According to r2SCAN meta-GGA, Y2Rh2Au (P4/mbm) has an atomic volume of 20.1 A^3/atom.
According to DFT (PBEsol), BaSnO3 (Pnma) has an atomic volume of 18.0 A^3/atom. Experiment gives BaSnO3 (Pm-3m) a volume of 13.87 Å³/atom (diffraction).
According to HISS, AlW4 (I4/m) has an atomic volume of 15.5 A^3/atom.
According to MACE-MPA-0 (machine-learned potential), Pd4MnPt5Ni4 (Amm2) has an atomic volume of 14.2 A^3/atom.
According to r2SCAN meta-GGA, YGaF6 (Fm-3m) has an atomic volume of 16.7 A^3/atom.
According to PET-MAD-S 1.6 (machine-learned potential), Al3Ga3NP3As2 (Pm) has an atomic volume of 19.3 A^3/atom.
According to HSE06 hybrid DFT, Cd2HgSe2Te (Cm) has an atomic volume of 31.1 A^3/atom.
According to DFT (PBEsol), TiPt2Zn2 (C2/m) has an atomic volume of 14.4 A^3/atom.
According to PET-OMat-S (machine-learned potential), Sm2O2S (samarium oxysulfide) (P-3m1) has an atomic volume of 17.9 A^3/atom. When it is measured, the volume is 17.56 Å³/atom (diffraction).
At the DFT (PBEsol) level, SrLaNiO4 (I4mm) (remark: doubtful) shows an atomic volume of 12.6 A^3/atom.
At the DFT (PBEsol) level, CaPdNiP2 (I-4m2) shows an atomic volume of 15.1 A^3/atom.
At the DFT (PBEsol) level, MnP-type zirconium monotelluride (Pnma) shows an atomic volume of 23.7 A^3/atom. In experiments on it, the volume is 24.20 Å³/atom (293 K, diffraction).
According to r2SCAN meta-GGA, Zn2Y3InGe2N8 (C2) has an atomic volume of 14.4 A^3/atom.
At the DFT (PBEsol) level, LiGaO2 (lithium metagallate) (R3m) shows an atomic volume of 10.8 A^3/atom. Experiment gives LiGaO2 (Pna21) a volume of 10.75 Å³/atom (diffraction).
At the PBEsol+D3 level, BeCdSn2P4 (I-4) shows an atomic volume of 21.7 A^3/atom.
According to DFT (PBEsol), Cd2Hg3S2Te3 (R3m) has an atomic volume of 30.4 A^3/atom.
According to r2SCAN meta-GGA, Sc8BiSbSe6 (Cmmm) has an atomic volume of 22.1 A^3/atom.
According to SevenNet-0 (machine-learned potential), Fe2Ni3Cu (P4/mmm) has an atomic volume of 11.4 A^3/atom.
According to PET-MAD-S 1.6 (machine-learned potential), Sc2CrO6 (I-42m) has an atomic volume of 11.6 A^3/atom.
According to HSE06+D3, In4Se3S (Pm) has an atomic volume of 29.3 A^3/atom.
At the DFT (PBEsol) level, Co5Al6 (Immm) shows an atomic volume of 12.1 A^3/atom.
According to MEAM (force field), Mn3Ni (P63/mmc) has an atomic volume of 12.1 A^3/atom.
According to MACE-MPA-0 (machine-learned potential), Ge2Si (P21) has an atomic volume of 20.7 A^3/atom.
According to r2SCAN meta-GGA, Au2ZnSiSe4 (Pmn21) has an atomic volume of 24.4 A^3/atom.